DFT results

r2SCAN+D3(BJ) predicts that a sheet of BiSbS3 in Cm (1 layer) (remark: doubtful) has an electron affinity χ of 4.95 eV. rSCAN gives a 2D sheet of SnGeS2 (remark: doubtful: it relaxed to a cell whose proportions differ from the given one's by over 8%) an electron affinity χ of 3.23 eV. PBE+D3 predicts that the phenacite-type Ge3N4 (0001) surface (slab thickness = 4.7 Å) has an electron affinity χ of 5.62 eV. PBE+D3(BJ) predicts that a 2D sheet of Bi4S3Se3 in C2/m (1 ML) has an electron affinity χ of 5.12 eV. HSE06@PBE predicts that a 2D sheet of InSbSe3 in R3m (1 ML) (remark: doubtful) has an electron affinity χ of 4.37 eV. DFT (LDA) predicts that the (11-20) surface of KInS2 in R-3m (3.9 Å film) has an electron affinity χ of 2.92 eV. HSE06@PBE predicts that the Ga2GeSiO7 (010) surface in Cm (slab thickness = 4.1 Å) has an electron affinity χ of 4.22 eV. HSE06@PBE gives a slab model of the (10-11) surface of LiNbO3 (thickness ≈ 9 Å, Se substituted for the outermost O) an electron affinity χ of 3.85 eV. DFT-PBEsol predicts that the chalcopyrite CuInTe2 (110) surface (slab thickness = 8.7 Å) has an electron affinity χ of 3.94 eV. DFT-PBEsol gives the SiO2 (010) surface in Cc (slab thickness = 4.4 Å) an electron affinity χ of 2.87 eV. In experiments on SiO2 (amorphous), the electron affinity is 0.9 eV (298 K). DFT-PBE predicts that the (11-20) surface of Ga2AlP3 in P3m1 (5.7 Å film) has an electron affinity χ of 5.09 eV. DFT-PBE predicts that the (110) surface of zinc-blende CdTe in F-43m (13.8 Å film) has an electron affinity χ of 3.92 eV. Experimentally, CdTe (F-43m) has an electron affinity of 4.28 eV. DFT-PBE predicts that the Ta2VN3 (10-11) surface in P-62m (slab thickness = 4.8 Å) has an electron affinity χ of 3.91 eV. DFT (LDA) gives the Sn2CGe (11-20) surface in R3m (slab thickness = 5.8 Å) an electron affinity χ of 4.39 eV. MS2 gives a 2D sheet of gamma-InSe in R3m (layer count 3) an electron affinity χ of 4.55 eV. In experiments on InSe (layered, R3m), the electron affinity is 4.45 eV (few layers). DFT-PBE predicts that the Ba2AgSb (110) surface in Fm-3m (slab thickness = 11.6 Å) has an electron affinity χ of 2.65 eV.